DFT results

We ran GGA-PBEsol on BaMgAgGa [R3m, #160] (uniaxial [0001] strain of +1.2%) and found that its average DOS within approximately ±0.2 eV of the Fermi level is 0.636 states/eV per atom, its average Fermi velocity is 3.584 10⁵ m/s and its uniaxial stress (+ tensile, − compressive) is 0.531 GPa.
When Cu5Cd2Al [I4/mmm, #139] is calculated with GGA-PBEsol, the average DOS within approximately ±0.2 eV of the Fermi level is 0.236 states/eV per atom, the shear modulus (VRH average) is 44.13 GPa, the Hill-averaged Young's modulus is 118.5 GPa, the single-crystal elastic constant C11 is 205.6 GPa, the single-crystal elastic constant C12 is 50.82 GPa and the single-crystal elastic constant C13 is 116.6 GPa.
We ran HSE12s on Mn3Sn [P6_3/mmc, #194] (at a pressure of 4 GPa) and found that its average DOS within approximately ±0.2 eV of the Fermi level is 0.457 states/eV per atom, its spin polarization ratio near the Fermi energy is -49.27 % and its highest spin magnetic moment among all atomic sites is 3.848 μ_B. As measured, Mn3Sn (P63/mmc) at ambient pressure has an ordered moment of 3 μB (for Mn, by neutron diffraction).
When La3Co2Zn2 [C2/m, #12] is calculated with GGA-PBEsol, the average DOS within approximately ±0.2 eV of the Fermi level is 0.814 states/eV per atom.
We ran GGA-PBEsol on MgFe2TaO6 [R3, #146] (remark: not the ground state) and found that its average DOS within approximately ±0.2 eV of the Fermi level is 0.484 states/eV per atom, its spin polarization ratio near the Fermi energy is -99.97 % and its highest spin magnetic moment among all atomic sites is 3.755 μ_B.
We ran r²SCAN on In3AlAs4 [Cmmm, #65] and found that its average DOS within approximately ±0.2 eV of the Fermi level is 0.501 states/eV per atom.
When Fe2Ir4Au3 [C2/m, #12] is calculated with r²SCAN, the average DOS within approximately ±0.2 eV of the Fermi level is 0.912 states/eV per atom, the spin polarization ratio near the Fermi energy is 1.56 % and the highest spin magnetic moment among all atomic sites is 3.252 μ_B.
When WSn2Se6 [P-6m2, #187] (with the lattice vectors of WMo2Se6) is calculated with r²SCAN, the average DOS within approximately ±0.2 eV of the Fermi level is 0.193 states/eV per atom.
We ran WC on Ba2TiNbO6 [P4/mmm, #123] and found that its average DOS within approximately ±0.2 eV of the Fermi level is 0.209 states/eV per atom.
When Ga3SbSTe5 [R3m, #160] is calculated with MGGAC, the average DOS within approximately ±0.2 eV of the Fermi level is 0.198 states/eV per atom.
We ran GGA-PBEsol on FePtNi4 [C2/m] and found that its average DOS within approximately ±0.2 eV of the Fermi level is 0.842 states/eV per atom, its spin polarization ratio near the Fermi energy is -56.19 % and its highest spin magnetic moment among all atomic sites is 2.818 μ_B.
When NaCdSi [P4/nmm] (on the lattice of NaAlSi) is calculated with DFT-LDA, the average DOS within approximately ±0.2 eV of the Fermi level is 0.298 states/eV per atom.
When Mg4LaAl3 [P4/mmm, #123] ((100) in-plane biaxial strain of -3%, no out-of-plane cell relaxation) is calculated with DFT-LDA, the average DOS within approximately ±0.2 eV of the Fermi level is 0.340 states/eV per atom.
We ran DFT-LDA on Ir3AgCu2 [P3m1] and found that its average DOS within approximately ±0.2 eV of the Fermi level is 0.838 states/eV per atom.
When AuSi4As2 [C2/m, #12] (with the lattice vectors of AuSi4P2) is calculated with r2SCAN+SOC, the average DOS within approximately ±0.2 eV of the Fermi level is 0.242 states/eV per atom.
We ran OFR2 on CaAu5Ga2 [Immm, #71] (with the lattice vectors of CaAu5Si2) and found that its average DOS within approximately ±0.2 eV of the Fermi level is 0.423 states/eV per atom.
When TaW2B4 [Immm, #71] (+3.38% shear deformation between [100] and [010]) is calculated with rSCAN, the average DOS within approximately ±0.2 eV of the Fermi level is 0.299 states/eV per atom, the strain energy Es is 9.170 meV/atom and the shear stress τ is 8.810 GPa.
We ran BEEF-vdW on Nb5Ru [P4/mmm, #123] and found that its average DOS within approximately ±0.2 eV of the Fermi level is 0.772 states/eV per atom.
When RuCu3Ga5 [I-4m2, #119] (at a pressure of 20 GPa) is calculated with WC (remark: doubtful), the average DOS within approximately ±0.2 eV of the Fermi level is 0.383 states/eV per atom.
We ran optPBE-vdW on CoRhNiAg [Cmm2, #35] (with the lattice vectors of RuRhNiAg) and found that its average DOS within approximately ±0.2 eV of the Fermi level is 1.388 states/eV per atom, its average Fermi velocity is 2.392 10⁵ m/s, its spin polarization ratio near the Fermi energy is -58.64 % and its highest spin magnetic moment among all atomic sites is 1.828 μ_B.
We ran optB88-vdW on GeIn2S4 [I-4m2, #119] (with the lattice vectors of GeBi2S4) and found that its average DOS within approximately ±0.2 eV of the Fermi level is 0.255 states/eV per atom.
When ZrPdGe [P6_3mc, #186] is calculated with DFT-LDA, the average DOS within approximately ±0.2 eV of the Fermi level is 0.289 states/eV per atom.
When Pt5Ni4Ag [P4/mmm, #123] is calculated with BEEF-vdW, the average DOS within approximately ±0.2 eV of the Fermi level is 1.201 states/eV per atom, the spin polarization ratio near the Fermi energy is -46.40 % and the highest spin magnetic moment among all atomic sites is 0.698 μ_B.
We ran DFT-LDA on Au7Al3 [C2/m, #12] and found that its average DOS within approximately ±0.2 eV of the Fermi level is 0.235 states/eV per atom.